DFT results

GGA-PBEsol gives Mn3CrTa4 (P4/mmm) a calculated band gap E_g of 0.00 eV. PET-MAD-S 1.6 (machine-learned potential) predicts that SnIn3Au8 (R3m) has a lowest zone-center optical phonon frequency (negative if imaginary) of -50.48 cm⁻¹. r²SCAN gives VCrRbCl6 (P-31c) a cell volume per atom of 28.1 A^3/atom. OFR2 gives TiCr5Ga2 (P-4m2) a calculated band gap E_g of 0.00 eV. PBEsol+DMFT gives Co2Fe7 (P-3m1) a largest long-lived d-shell local moment in the paramagnetic state of 2.014 μ_B and a maximum instantaneous local moment of a d shell of 2.453 μ_B. Experiment gives CH4N2O (P-421m) at ambient pressure an optical gap of 6.18 eV (optical data). HSE06+D3 predicts that urea (CH4N2O) (P = 1 GPa) has a calculated lowest direct bandgap of 6.778 eV and a hole effective mass (harmonic mean over directions) of 4.545 m0. r²SCAN predicts that AgPtAu6 (I4/mmm) has a heat of formation of -0.02 eV atom⁻¹. GGA-PBEsol gives YAgPb (P63/mmc) (remark: without LO-TO splitting) a top zone-centre optical mode of 174 cm⁻¹.